Computed values

crystal  symmetry  system  method  remark  result  observed
CoCsO2  P4/nmm, tetragonal  -  r2SCAN+SOC  not the ground state  magnetic moment 1.00 Bohr magnetons per atom  -
Pt3Sc2Zr  Immm, orthorhombic  -  BEEF-vdW  -  calculated energy gap 0.00 eV  -
Cs2S2Te  Cmc21, orthorhombic  -  LDA  doubtful  reciprocal of the direction-averaged inverse hole effective mass 1.743 mₑ  -
wurtzite BeO  -  -2% biaxial strain in the (10-10) plane  rMS-RPBEl  -  mean atomic volume 6.9 Å³/atom  unstrained BeO (P63mc): volume = 6.90 Å³/atom (diffraction)